First-principles data

monoclinic Li4Pb2S5O (Cm, No. 8) by PBEsol -> cell volume per atom 20.2 Å³/atom
hexagonal Au-Sn-Bi compound Au2SnBi (P-6m2, No. 187), P-6m2 order with 100% unlike pairs by PET-OMat-S (machine-learned potential) -> cell volume per atom 25.3 Å³/atom
cubic V-Sn compound VSn (P213, No. 198) by PBEsol -> cell volume per atom 17.3 Å³/atom
tetragonal Nb-Au compound Nb5Au2 (I4/mmm, No. 139) by r²SCAN -> cell volume per atom 17.8 Å³/atom
cubic Cs-Bi compound CsBi2 (Fd-3m, No. 227) by r²SCAN -> cell volume per atom 38.7 Å³/atom
orthorhombic lanthanum nickel antimonide La2NiSb (Pnma, No. 62) by r²SCAN -> cell volume per atom 27.9 Å³/atom
tetragonal gallium aluminum arsenide Ga4AlAs5 (I-4, No. 82), +1% biaxial strain in the (001) plane by GFN1-xTB (tight binding) -> cell volume per atom 23.8 Å³/atom
triclinic Mn3As2O8 (P-1, No. 2) by r²SCAN (remark: not the ground state) -> cell volume per atom 12.9 Å³/atom [measured: Mn3As2O8 (P21/c): volume 13.09 Å³/atom (296 K, diffraction)]
tetragonal Ba4BiTe2Br (I4/mmm, No. 139) by HSE06 -> cell volume per atom 43.5 Å³/atom
InAlW2O8 (P-3m1) by MACE-MPA-0 (machine-learned potential) -> cell volume per atom 17.5 Å³/atom
rhombohedral Ca-Pt-Ni compound Ca2PtNi3 (R-3m, No. 166) by WC -> cell volume per atom 15.7 Å³/atom
tetragonal Ta2MnFeIr2Al2 (P-4m2, No. 115) by MS0 -> cell volume per atom 13.9 Å³/atom